DFT results

PBEsol+DMFT at 600 K with J = 0.4 eV and a fixed double counting run on YFe3Al9 [C2/m], j: 0.4, double counting: fixed, bands: pbesol, kelvin: 600 finished: magnetic ions' share of the states at the poorer edge of the gap by DMFT, taken as 0 if there is no gap or a wide band sets it = 0.00 %
AFQMC on cohesion (with the RPA's size correction) run on Li5AsSe4Cl2 [Amm2] finished: cohesive energy by AFQMC = 3.31 eV per atom, share of the cohesive energy that comes from correlation = 37.5 %
r²SCAN+DMFT at 600 K with a fixed double counting, paramagnetic run on TiNb2C3 [Immm] finished: paramagnet's gap by DMFT = 0.0 eV, mass enhancement by DMFT = 1.06, largest instantaneous local moment along one axis by DMFT = 1.63 μB, paramagnet's largest lasting local moment along one axis by DMFT = 0.06 μB
DFT (r2SCAN) run on Ti6Bi2P [P-62m] finished: volume = 18.2 Å³ per atom
hybrid DFT (HSE06) run on zircon-type ZrSiO4 finished: volume = 10.9 Å³ per atom [observed: volume 10.91 Å³/atom (diffraction)]
DFT (r2SCAN) run on LaAuSn2 [P4/nmm] finished: density = 9.01 g/cm³, energy above competing phases = 89 meV/atom, cohesive energy = 4.10 eV/atom, states at Fermi level = 0.43 per eV per atom
hybrid DFT (HSE06) run on Ag2HgGeSe4 [I-4] finished: calculated band gap = 0.81 eV
DFT (r2SCAN) run on NiPdSi2 [Pmc21], (110) surface, no spin finished: work function = 4.78 eV
hybrid DFT (HSE06) run on BaLa2O4 [Pnma] finished: net moment = 0.00 μB per atom
DFT (r2SCAN) run on BaCaMgP2 [Cmc21] finished: shear modulus = 31 GPa, Young's modulus = 77 GPa
DFT (r2SCAN) run on Sc5Bi4Se(0 0 1) surface [I4/mmm] finished: surface energy = 0.42 J/m²
DFT (r2SCAN) run on NdCo12B6(10-11) surface [R-3m] finished: work function = 3.82 eV
DFT (r2SCAN) run on BaFe2P2 [I4/mmm] finished: energy of formation = -0.81 eV per atom
DFT (r2SCAN) run on Mg2Au3Ga [P-3m1] finished: density = 11.43 g/cm³, cohesive energy = 3.20 eV/atom, states at Fermi level = 0.25 per eV per atom
DFT (r2SCAN) run on HfNb2C3 [P-3m1] finished: energy of formation = -0.80 eV per atom
r²SCAN+rVV10 run on Cd3Se2S(3 3 -1) surface [Cc] finished: surface energy = 0.51 J/m²
DFT (r2SCAN) run on Ti5CuSb2 [I4/mcm] finished: density = 6.53 g/cm³, energy above competing phases = 17 meV/atom, cohesive energy = 4.50 eV/atom, states at Fermi level = 0.81 per eV per atom
r²SCAN+U run on Li5Ni2Fe5O12(1 0 -1) surface [P2/m] (remark: may be polar) finished: surface energy = 0.99 J/m²
r²SCAN+DMFT at 600 K run on orthorhombic holmium nickel oxide (remark: 4f levels left out) finished: magnetic ions' share of the states at the poorer edge of the gap by DMFT, taken as 0 if there is no gap or a wide band sets it = 0.00 %
G0W0 with spin-orbit coupling run on Sr3Zr2O7 [Cmc21] finished: calculated band gap = 6.01 eV
hybrid DFT (HSE06) run on Ruddlesden-Popper Sr3Fe2O6 [I4/mmm] finished: energy of formation = -2.42 eV per atom [observed: formation enthalpy -684.6 kcal/mol (298 K)]
DFT (r2SCAN) run on Fe3Ga3Si2 [P-1] finished: volume = 12.8 Å³ per atom
DFT (r2SCAN) run on kyanite (Al2SiO5), (0 0 1) surface finished: surface energy = 1.22 J/m²
DFT (r2SCAN) run on Zn2SnSe4 [I-4] finished: density = 5.23 g/cm³, cohesive energy = 2.98 eV/atom
DFT (r2SCAN) run on ZnInAlO4 [Cmcm] finished: bulk modulus = 176 GPa
r²SCAN+U run on Mg8Mn3O11 [R-3m] finished: volume = 9.8 Å³ per atom
r²SCAN+DMFT at 600 K with a fixed double counting run on MnCo3 [Pmmn] finished: magnetic ions' share of the states at the poorer edge of the gap by DMFT, taken as 0 if there is no gap or a wide band sets it = 0.00 %
DFT (r2SCAN) run on RhAl8 [I4/mmm] finished: volume = 15.3 Å³ per atom
r²SCAN+DMFT at 600 K with a fixed double counting, paramagnetic run on Fe4Pt [I4/m] finished: paramagnet's gap by DMFT = 0.0 eV, largest instantaneous local moment along one axis by DMFT = 2.54 μB, paramagnet's largest lasting local moment along one axis by DMFT = 2.14 μB
r²SCAN+rVV10 run on ErOI [P4/nmm] finished: volume = 23.0 Å³ per atom
DFT (r2SCAN) run on NbNi [Cmcm], (110) surface, no spin finished: work function = 3.69 eV
DFT (r2SCAN) run on Ti3Si2(2 2 1) surface [P4/mbm] finished: work function = 4.23 eV